Calculated properties

We ran r²SCAN on Ge$_7$C in P-43m, cubic (-0.8% (111) biaxial strain) and found that its cell parameter a is 5.386 Å, its mass density is 5.533 g/cm³, its mean nearest-neighbour distance is 2.221 Å, its minimum first-shell distance around Ge is 2.103 Å, its longest Ge–neighbour distance in the first coordination sphere is 2.425 Å and its out-of-plane strain ε$_⊥$ for the (111) orientation is 0.332 %.
We ran r²SCAN on TiNi5 in Cmmm and found that its cell parameter a is 3.530 Å, its b lattice parameter is 10.57 Å, its c-axis lattice parameter is 3.562 Å, its mass density is 8.534 g/cm³, its mean nearest-neighbour distance is 2.472 Å and its minimum first-shell distance around Ti is 2.496 Å.
We ran r²SCAN on In7As4Sb3 in R3 and found that its cell parameter a is 11.78 Å, its c-axis lattice parameter is 10.91 Å, its mass density is 5.575 g/cm³ and its mean nearest-neighbour distance is 2.690 Å.
When C$_4$F$_6$ in R-3m, rhombohedral (4.5 GPa) is calculated with HSE06+D3, the cell parameter a is 7.087 Å, the c-axis lattice parameter is 7.604 Å, the mass density is 2.441 g/cm³ and the mean nearest-neighbour distance is 1.308 Å.
We ran HSE on RuIn$_3$ in P4$_2$/mnm, tetragonal (+1% (110) biaxial strain) and found that its cell parameter a is 7.021 Å, its c-axis lattice parameter is 7.338 Å, its mass density is 8.183 g/cm³, its mean nearest-neighbour distance is 2.674 Å, its minimum first-shell distance around Ru is 2.637 Å and its longest Ru–neighbour distance in the first coordination sphere is 3.114 Å. Measurements on unstrained RuIn3 (P42/mnm) find a = 7.003, c = 7.247 Å (diffraction).
When LiCdI3 in C2/m (+0.8% uniaxial strain along [100]) is calculated with HSE06+D3, the cell parameter a is 14.78 Å, the b lattice parameter is 4.328 Å, the c-axis lattice parameter is 11.96 Å, the mass density is 4.350 g/cm³, the mean nearest-neighbour distance is 2.810 Å and the minimum first-shell distance around Li is 2.844 Å.
We ran r²SCAN on WPt$_5$ in P4/mmm, tetragonal (20 GPa) and found that its cell parameter a is 2.706 Å, its c-axis lattice parameter is 11.84 Å, its mass density is 22.20 g/cm³, its mean nearest-neighbour distance is 2.704 Å, its minimum first-shell distance around W is 2.703 Å and its longest W–neighbour distance in the first coordination sphere is 2.706 Å.
When hexagonal DyFe3B2 in P6/mmm is calculated with GGA-PBEsol, the cell parameter a is 5.028 Å, the c-axis lattice parameter is 2.897 Å, the mass density is 9.206 g/cm³, the mean nearest-neighbour distance is 2.192 Å, the minimum first-shell distance around B is 2.051 Å and the longest B–neighbour distance in the first coordination sphere is 2.051 Å.
When Hf$_2$ZrSe$_6$ in R-3, rhombohedral is calculated with HSE06+D3, the cell parameter a is 6.492 Å, the c-axis lattice parameter is 19.00 Å, the mass density is 6.625 g/cm³ and the mean nearest-neighbour distance is 2.663 Å.
We ran r2SCAN+D3(BJ) on ordered NbTe$_{0.25}$S$_{1.75}$ in P3m1, trigonal and found that its cell parameter a is 6.799 Å, its c-axis lattice parameter is 6.110 Å, its mass density is 4.912 g/cm³, its mean nearest-neighbour distance is 2.494 Å, its minimum first-shell distance around Nb is 2.463 Å and its longest Nb–neighbour distance in the first coordination sphere is 2.790 Å.
When Pd$_6$SbTe$_2$ in I4mm, tetragonal is calculated with r²SCAN, the cell parameter a is 4.125 Å, the c-axis lattice parameter is 20.30 Å, the mass density is 9.768 g/cm³ and the mean nearest-neighbour distance is 2.700 Å.
We ran r²SCAN on ordered In$_3$P$_{0.5}$Sb$_{1.5}$Bi in Cm, monoclinic (uniaxial [001] strain of +1%) and found that its cell parameter a is 23.97 Å, its b lattice parameter is 4.590 Å, its c-axis lattice parameter is 8.045 Å, its mass density is 5.995 g/cm³, its mean nearest-neighbour distance is 2.765 Å and its minimum first-shell distance around Sb is 2.811 Å.